First-principles data

Crystal & Space group & lab value & Theory & Volume [Å³ per atom] \\
\hline
NaCuNi2F8 & Cmmm & - & r2SCAN+U & 11 \\
TaP$_{4}$S$_{5}$Cl$_{5}$ & P$\bar{1}$, no. 2 & - & r2SCAN+rVV10 & 25 \\
Cr$_{2}$O$_{3}$ & Ia$\bar{3}$, no. 206 & Cr2O3 (R-3c): volume 9.62 Å³/atom (diffraction) & r2SCAN+U & 10 \\
V$_{2}$CrRh & P4/mmm, no. 123 & - & r²SCAN & 13 \\
LaScGe & P4/nmm, no. 129 & - & r²SCAN & 26 \\
Ti$_{4}$W$_{2}$C$_{3}$S$_{3}$ & C2/c, no. 15 & - & r²SCAN & 13 \\
CaYIrGe2 & C2/m & - & r²SCAN & 21 \\
CaY2Mg9 & R-3m & - & r²SCAN & 26 \\